Crystal; Symmetry; measured; Theory; Atomic volume [Å^3/atom]
tetragonal BiOI; P4/nmm, No. 129; volume 24.34 Å³/atom (295 K, diffraction); r²SCAN; 25.7